LaIrPdSb2 (P4/nmm) by optB88-vdW (remark: doubtful: it includes the strain energy of another functional's geometry) → E_form -0.69 eV atom⁻¹
Ti3Au (P4/mmm) by PBEsol → E_form -0.26 eV atom⁻¹
BaLaLuO2 (P4/mmm), 1 + 1 superlattice by SevenNet-0 (machine-learned potential) → E_form -2.32 eV atom⁻¹
Ni3Pd3Sn2 (P21/m), 2 + 2 superlattice by r2SCAN → E_form -0.26 eV atom⁻¹
ordered CaCoSn0.5Si0.5 (P4mm), 1 + 1 superlattice by LDA (remark: doubtful: it includes the strain energy of another functional's geometry) → E_form -0.49 eV atom⁻¹
Ni2In3 (P-3m1) by BLYP (remark: doubtful: it includes the strain energy of another functional's geometry) → E_form -0.04 eV atom⁻¹; vs experiment: formation enthalpy = -103.6 kJ/mol (298.15 K, experimental value quoted from Schmid)
Ti2Pt2CuPdAu2 (P-4m2), 2 + 2 superlattice by OFR2 (remark: doubtful: it includes the strain energy of another functional's geometry) → E_form -0.57 eV atom⁻¹
TaMoRhCu5 (Cm), 2 + 2 superlattice by PBEsol → E_form 0.13 eV atom⁻¹
Ti6HfAl (P-6m2), 1 + 1 superlattice by SCAN (remark: doubtful: it includes the strain energy of another functional's geometry) → E_form -0.08 eV atom⁻¹
Sc4Ru2LiCu (P4/nmm), 2 + 2 superlattice by PBEsol → E_form -0.38 eV atom⁻¹
RuPtCoNi2Al3 (R3m), 1 + 1 superlattice by PBEsol → E_form -0.52 eV atom⁻¹
wolframite-type manganese molybdate (P2/c) by SCAN+rVV10 (remark: not the ground state; doubtful: it includes the strain energy of another functional's geometry) → E_form -2.24 eV atom⁻¹; vs experiment: MnMoO4 (C2/m): formation enthalpy = -284.8 kcal/mol (298 K, solution calorimetry)
Ti3SnN (Cmcm) by HSE06 → E_form -1.05 eV atom⁻¹
SrHgBi (P63mc) by HSE06 (remark: doubtful) → E_form -0.59 eV atom⁻¹
Sc2RuLi (Fm-3m) by RPA@r²SCAN → E_form -0.31 eV atom⁻¹
Ni4Au (Immm) by HSE06 (remark: doubtful: it includes the strain energy of another functional's geometry) → E_form 0.00 eV atom⁻¹